Simulation summary

Task: estimate the DFT-PBEsol result for MgSiAsP [I212121] (remark: without LO-TO splitting).
Answer: highest optical phonon frequency at Γ 464 cm^-1

Task: estimate the PET-OMat-S (machine-learned potential) result for LiNbIrIn [F-43m] (remark: without LO-TO splitting).
Answer: highest optical phonon frequency at Γ 388 cm^-1

Task: estimate the hybrid DFT (HSE06) result for PdNiGe [P4/nmm] (+1% uniaxial strain parallel to [110]) (remark: without LO-TO splitting).
Answer: highest optical phonon frequency at Γ 299 cm^-1

Q: What does rVV10 give for GeSe [R-3m] (remark: without LO-TO splitting)?
A: The highest optical phonon frequency at Γ is 240 cm^-1.
Experiment gives GeSe (gamma, hexagonal layered, P63mc) a highest zone-centre phonon of 269 cm⁻¹ (Raman spectroscopy).